DFT results

Calculations on ScGa$_2$N$_3$ in Amm2 (constrained to the ScAl$_2$N$_3$ lattice) with HSE06 yield a calculated smallest valence-to-conduction band gap at the same k-point of 2.545 eV.
With M08-SO, we obtain for In$_5$AlP$_5$Sb in Pmm2 a calculated smallest valence-to-conduction band gap at the same k-point of 2.478 eV.
Calculations on HfSn$_2$S$_2$Se$_4$ in Cm with HSE06+D3 yield a calculated smallest valence-to-conduction band gap at the same k-point of 1.705 eV.
Calculations on S in P21/c with HSE12s yield a calculated smallest valence-to-conduction band gap at the same k-point of 3.627 eV.
With LDA, we obtain for CsRbAg$_2$SSe in Amm2 a calculated smallest valence-to-conduction band gap at the same k-point of 1.538 eV.
Calculations on Ga5AlB2N8 in P3m1 (at 6 GPa) with CAM-B3LYP yield a calculated smallest valence-to-conduction band gap at the same k-point of 7.389 eV.
Calculations on F6HgPt in R-3, #148 (uniaxial [0001] strain of +1.6%) with HSE06 yield a calculated smallest valence-to-conduction band gap at the same k-point of 3.670 eV, a total energy per atom referenced to zero strain of 0.509 meV atom⁻¹ and a tension-positive uniaxial stress of 0.420 GPa.
Calculations on Ge2ZrSnO6 in P4/mmm with GW (G0W0@HSE06) yield a calculated smallest valence-to-conduction band gap at the same k-point of 2.487 eV and a median photon energy hν for optical transitions of 5.451 eV.
With MS-PBEl, we obtain for AgAl$_3$Bi$_2$Se$_2$ in P$\bar{4}$m2 (at a pressure of 3 GPa) (remark: doubtful: the gap is so narrow that the bands may be crossed or inverted) a calculated smallest valence-to-conduction band gap at the same k-point of 0.143 eV.
Calculations on lead metastannate (PbSnO$_3$) in I4/mcm (-1.5% equibiaxial strain in (001)) with HSE06 yield a calculated smallest valence-to-conduction band gap at the same k-point of 3.928 eV, a total energy per atom referenced to zero strain of 5.479 meV atom⁻¹ and a mean in-plane stress σ$_∥$ (positive = tensile) of -4.184 GPa. In experiments on unstrained PbSnO3 (Fd-3m), the band gap is 2.8 eV (powder, UV-vis diffuse reflectance).
Calculations on Hf2Sn3Se10 in C2/m (+1.5% biaxial strain in the (001) plane, other dimensions held) with HSE06+D3(BJ) yield a calculated smallest valence-to-conduction band gap at the same k-point of 0.817 eV.
With CAM-B3LYP, we obtain for SrB$_2$PbO$_6$ in R$\bar{3}$ a calculated smallest valence-to-conduction band gap at the same k-point of 7.374 eV.
Calculations on VSeSN$_3$Cl$_2$ in P$\bar{1}$ with LAK yield a calculated smallest valence-to-conduction band gap at the same k-point of 0.987 eV.
Calculations on Y3Si5N9O in Pbcm with B3PW91 yield a calculated smallest valence-to-conduction band gap at the same k-point of 4.698 eV.
With DD-r2SCANH, we obtain for KNaTl$_2$Cl$_8$ in I$\bar{4}$ (under uniaxial strain of -3% in the [100] direction) a calculated smallest valence-to-conduction band gap at the same k-point of 4.788 eV.
Calculations on Pb$_2$Zn$_2$S$_3$Te in Amm2 (at a pressure of 1 GPa) with rMGGAC yield a calculated smallest valence-to-conduction band gap at the same k-point of 1.429 eV.
Calculations on NaInCr$_2$O$_8$ in C2/m (constrained to the NaGaCr$_2$O$_8$ lattice) with B3PW91 yield a calculated smallest valence-to-conduction band gap at the same k-point of 4.248 eV.
Calculations on ZnNbVO6 in Cm with HSE06 yield a calculated smallest valence-to-conduction band gap at the same k-point of 4.063 eV.
Calculations on Sr$_2$BiSbO$_4$BrCl in Pm (at a pressure of 4 GPa) with HSE06 yield a calculated smallest valence-to-conduction band gap at the same k-point of 4.910 eV.
Calculations on MnZrO$_3$ in R3c with r²SCAN yield a calculated smallest valence-to-conduction band gap at the same k-point of 2.913 eV.
With HSE06, we obtain for Ga$_3$AlPSb$_3$ in Pmm2 a calculated smallest valence-to-conduction band gap at the same k-point of 0.852 eV and a directionally averaged hole effective mass (harmonic mean) of 0.134 mₑ.
With GFN1-xTB (tight binding), we obtain for GaYB$_6$N$_8$ in Pmm2 (at a pressure of 1 GPa) (remark: doubtful: it relaxed to a cell whose proportions differ from the given one's by over 8%) a calculated smallest valence-to-conduction band gap at the same k-point of 1.215 eV.
Calculations on hafnium diselenide (HfSe$_2$) in R$\bar{3}$m with HSE06+D3 yield a calculated smallest valence-to-conduction band gap at the same k-point of 2.246 eV, a G$_{Hill}$ of 14.95 GPa, a Young's modulus (Voigt–Reuss–Hill average) of 37.84 GPa, a stiffness matrix element C11 of 119.6 GPa, a stiffness matrix element C12 of 22.48 GPa and a stiffness matrix element C13 of 4.65 GPa. In experiments on HfSe2 (1T, P-3m1), the smallest direct gap is 2.02 eV (reflectivity).
Calculations on CsHgTlCl$_6$ in P312 (uniaxially strained by +3% along [11$\bar{2}$0], zero transverse strain) with HSEsol yield a calculated smallest valence-to-conduction band gap at the same k-point of 3.202 eV.
With r²SCAN, we obtain for Ba2TlVO6 in R-3 (remark: doubtful) a calculated smallest valence-to-conduction band gap at the same k-point of 1.792 eV.
Calculations on C$_{13}$H$_{11}$Br$_2$N$_2$Sb in Cm (+0.8% equibiaxial strain in (001)) with PBEsol yield a calculated smallest valence-to-conduction band gap at the same k-point of 1.988 eV.
With DD-RSH-CAM, we obtain for C$_6$H$_4$S$_4$ in P2$_1$/c a calculated smallest valence-to-conduction band gap at the same k-point of 3.146 eV.
With HSE06, we obtain for Sr$_2$Ca$_2$SbBiSe in I4mm a calculated smallest valence-to-conduction band gap at the same k-point of 1.244 eV.
With GLLB-SC, we obtain for Ga2SeTe2 in Imm2 (+2.25% uniaxial strain along [100]) a calculated smallest valence-to-conduction band gap at the same k-point of 2.000 eV. Measurements on unstrained Ga2SeTe2 (defect zincblende, vacancies without long-range order, F-43m) find a band gap of 1.27 eV (optical transmission and reflectance).
With r2SCANh, we obtain for MgCd2Hg2Te5 in I-4m2 (+2% uniaxial strain along [001]) a calculated smallest valence-to-conduction band gap at the same k-point of 1.024 eV.
Calculations on cinnabar-type HgSe in P3221 (+1.2% shear strain between [11-20] and [1-100]) with TASK yield a calculated smallest valence-to-conduction band gap at the same k-point of 1.463 eV. In experiments on unstrained HgSe (F-43m), the band gap is 0.0 eV (zero-gap material).
With HSE06, we obtain for C$_6$H$_{12}$N$_2$O$_4$Sn in C2/c a calculated smallest valence-to-conduction band gap at the same k-point of 5.137 eV.